Computed values

formula  space group  functional  mean atomic volume [A^3/atom]  experiment
hexagonal lithium sodium sulfate (NaLiSO4)  P6_3  r2SCAN  12.8  NaLiSO4 (P31c): volume = 11.83 Å³/atom (296 K, diffraction)
monoclinic yttrium carbonate (Y2(CO3)3)  Cm  HSE06  11.8  -
ThIrAu  I4/mmm  r2SCAN  21.4  -
trigonal YCs3Sb2O6  P-3m1  r²SCAN+rVV10  21.7  -
orthorhombic VBeLiO4  Cmcm  r2SCAN  9.8  -
ZnZrN2  P-3m1  r²SCAN+D4  12.3  -
tetragonal Ta2SrKO6  P4/mmm  r2SCAN  12.9  -
hexagonal bismuth chloride (BiCl3)  P6_3/m  r2SCAN  26.7  BiCl3 (Pna21): volume = 27.58 Å³/atom (diffraction)